{"formula": "Be2SiSe4", "sg": "I-4", "xc": "r2SCAN, of the electrons alone", "refractive index": 2.483, "birefringence": 0.018}
{"formula": "CsZnSb(SO4)3", "sg": "P63", "xc": "r2SCAN, of the electrons alone, at long wavelengths", "refractive index": 1.652, "birefringence": 0.027}
{"formula": "B3As2PO12", "sg": "C2", "xc": "r2SCAN, of the electrons alone, at long wavelengths", "refractive index": 1.714, "birefringence": 0.030}
{"formula": "Y3BiO6", "sg": "Ia-3", "xc": "r2SCAN, of the electrons alone, at long wavelengths", "refractive index": 2.087, "birefringence": 0.000}
{"formula": "Rb2Ca2Si3O9", "sg": "Pc", "xc": "r2SCAN, of the electrons alone, at long wavelengths", "refractive index": 1.579, "birefringence": 0.010}
{"formula": "NaLiSO4", "sg": "Pnma", "xc": "r2SCAN, of the electrons alone, at long wavelengths", "refractive index": 1.491, "birefringence": 0.043, "measured": "NaLiSO4 (P31c): refractive index = 1.495 (powder, at 589 nm, along c, grain immersion in white light)"}
{"formula": "Tc5ZnGa3Si6", "sg": "Cm", "xc": "r2SCAN, of the electrons alone, at long wavelengths", "refractive index": 4.490, "birefringence": 0.453}
{"formula": "PbAl2O4", "sg": "Ama2", "xc": "r2SCAN, of the electrons alone, at long wavelengths", "refractive index": 1.883, "birefringence": 0.014, "measured": "PbAl2O4 (phase not stated): refractive index = 1.85 (at 589 nm, least principal value)"}